[DFT-PBEsol] Cs2Te3 [Cmc21]: calculated smallest direct gap = 0.518 eV
[hybrid DFT (HSE06)] α-PbO2-type O2Ti: calculated smallest direct gap = 4.156 eV; vs experiment: O2Ti (anatase, I41/amd): smallest direct gap 3.98 eV (experiment quoted from earlier work)